Simulation summary

compound & space group & case & method & remark & calculated E$_{g}$ (direct) [eV] & lab value \\
\hline
LiAlO2 & P41212 & (001) surface, 7.8 Å film & LDA & - & 3.749 & - \\
alpha-SnS & Pnma & sheet, 3 layers & rev-vdW-DF2 & doubtful & 1.242 & bulk SnS (alpha-SnS, orthorhombic Pnma): smallest direct gap 1.3 eV (single crystal, 300 K, spectroscopic ellipsometry) \\
KCl (potassium chloride) & - & (110) slab, slab thickness of about 8 Å & GGA-PBEsol & - & 4.135 & - \\
ordered Ge$_{0.5}$Si$_{0.5}$O$_{2}$ (010) & Cmmm, No. 65 & 9.2 Å thick film & r2SCAN+D3(BJ) & - & 2.865 & - \\
ceria (CeO$_{2}$) & - & (111) surface plane, 6.2 Å thick film & HSE06 & - & 3.617 & bulk CeO2 (cubic fluorite, Fm-3m): smallest direct gap 3.27 eV (powder, UV-vis absorption) \\
Hg$_{4}$CdSeTe$_{4}$ (11$\bar{2}$0) & R3m, No. 160 & 9.1 Å thick film & GGA-PBEsol & - & 0.713 & - \\
CsI3 & Pnma & (010) surface, 10.2 Å film & HSE06 & - & 2.689 & bulk CsI3 (Pnma): band gap 1.79 eV (single crystal) \\
ordered InSe$_{0.5}$S$_{0.5}$ & R3m, No. 160 & - & LDA & - & 0.317 & - \\